{"formula": "cubic In4As3N", "sg": "P-43m", "xc": "r2SCAN", "magnetization M [μ_B/atom]": 0.00}
{"formula": "tetragonal NaMnGe", "sg": "P4/nmm", "xc": "r2SCAN", "magnetization M [μ_B/atom]": 1.31}
{"formula": "tetragonal BaPd2As2 (118) surface", "sg": "I4/mmm", "xc": "r2SCAN", "workfunction [eV]": 3.46}
{"formula": "monoclinic Sr2Zn2As3", "sg": "C2/m", "xc": "r2SCAN", "volume [Å³/atom]": 24.0, "measured": "volume 23.86 Å³/atom (173 K, diffraction)"}
{"formula": "monoclinic Cu2Al2TeS3", "sg": "C2", "xc": "r2SCAN", "K_0 [GPa]": 77}
{"formula": "Hf3O", "sg": "R-3c", "case": "(11-26) surface", "xc": "r2SCAN+rVV10", "workfunction [eV]": 3.54}
{"formula": "orthorhombic NaLiTe", "sg": "Pnma", "xc": "r2SCAN+rVV10", "magnetization M [μ_B/atom]": 0.00}
{"formula": "Hf3Al", "sg": "P63/mmc", "xc": "r2SCAN+rVV10", "volume [Å³/atom]": 20.1}
{"formula": "CsBaAsS4", "sg": "Pnma", "xc": "r2SCAN", "magnetization M [μ_B/atom]": 0.00}
{"formula": "orthorhombic Pd2S3", "sg": "Pmmn", "xc": "vdW-DF-cx", "volume [Å³/atom]": 21.0}
{"formula": "InGa3O6", "sg": "P-1", "case": "interstitial Ga", "xc": "the study of a defect (r2SCAN, against HSE06's band edges)", "defect formation energy E_f (E_F at midgap, most favorable chemical potentials) [eV]": -0.39, "ΔE_f of the interstitial (E_F at mid-gap, μ of the pure element) [eV]": -0.98}
{"formula": "tetragonal SrZnPF", "sg": "P4/nmm", "xc": "HSE06", "calculated band gap [eV]": 1.71}